According to GW (G0W0 from PBE), ordered AlSe0.75S0.25 (space group P3m1) ((0001) in-plane biaxial strain of +1.5%) has a theoretical smallest direct gap of 2.979 eV.
According to LDA, ordered WSe1.5Te0.5 (space group P3m1) (at a pressure of 2 GPa) has a theoretical smallest direct gap of 1.193 eV.
According to revPBE, the gallium aluminum oxide GaAlO3 (space group I4/mcm) has a theoretical smallest direct gap of 0.681 eV. Experiment gives GaAlO3 (alloy, R-3c) a band gap of 6.45 eV (film, XPS energy-loss onset).
According to WC, the lead titanium tin oxide PbTi2SnO6 (space group P4mm) has a theoretical smallest direct gap of 2.112 eV.